1. NaCa₂LaTi₄O₁₂ (space group P-42m): DFT (PBE) mean atomic volume 11.6 Å^3/atom
2. MgZrH3 (space group Cmcm): SCAN DOS near EF (about ±0.2 eV) 0.243 states/eV per atom
3. ScTaInC (space group P6₃mc), biaxially strained by +1.6% in the (0001) plane: PET-OMAD-S (machine-learned potential) energy relative to the unstrained structure 6.483 meV atom⁻¹, mean in-plane stress σ∥ (positive = tensile) 3.905 GPa
4. tin dioxide (space group P3₂21): DFT (PBEsol) min. optical phonon freq. at Γ (imag. as negative) 96.28 cm⁻¹, ε∞ (isotropic average) 3.970, long-wavelength index of refraction (isotropic average) 1.993 [experiment: SnO2 (P42/mnm): refractive index = 2 (mean index); SnO2 (rutile, P42/mnm): electronic permittivity = 3.9]
5. Zr₂Ru₅FeB₂ (space group P4/mbm): DFT (PBE) largest local spin magnetic moment μ_spin 2.700 Bohr magnetons
6. MoAsBr (space group R3m): DFT (LDA) formation enthalpy -0.37 eV per atom
7. rock-salt InSb (space group Fm-3m), +0.5% biaxial strain in the (001) plane: DFT (LDA) DOS near EF (about ±0.2 eV) 0.595 states/eV per atom, average electron speed at the Fermi level 10.45 10⁵ m/s, energy relative to the unstrained structure 0.309 meV atom⁻¹, mean in-plane stress σ∥ (positive = tensile) 0.673 GPa
8. lead sulfide (space group Fm-3m), with the lattice vectors of PbSe: PET-OMAD-S (machine-learned potential) bulk modulus K 37 GPa [experiment: unstrained PbS (Fm-3m): bulk modulus = 52 GPa]
9. ordered Ge₁.₅Si₁.₅N₄ (space group Pm), biaxially strained by -0.75% in the (001) plane: DFT (r2SCAN) electron effective mass 0.37 m0
10. rock-salt tin telluride: r2SCAN+rVV10 mean atomic volume 31.7 Å^3/atom [experiment: volume = 31.11 Å³/atom (diffraction)]
11. ScGa₂AlO₆ (space group R3): GW (G0W0 from PBE) theoretical smallest direct gap 5.578 eV
12. YScIn₂N₄ (space group Pmm2), -0.8% [100] uniaxial strain: DFT (PBE) a-axis length 3.324 angstrom, lattice constant b 4.758 angstrom, length of lattice vector c 6.580 angstrom, D_calc 6.694 g/cc, mean distance to the closest neighbouring atom 2.308 angstrom, min. Sc–1NN distance 2.266 angstrom
13. ScInO₃ (space group R32), biaxially strained by +2% in the (0001) plane: SevenNet-0 (machine-learned potential) mean atomic volume 12.9 Å^3/atom
14. Hg₂ZnTe₃ (space group C2): DFT (PBEsol) Voigt–Reuss–Hill shear modulus 17.12 GPa, VRH Young's modulus 44.12 GPa
15. IrCo₃ (space group R-3m): SevenNet-0 (machine-learned potential) mean atomic volume 12.2 Å^3/atom
16. CsWN₂F (space group P4/mmm): DFT (PBE) DOS near EF (about ±0.2 eV) 0.396 states/eV per atom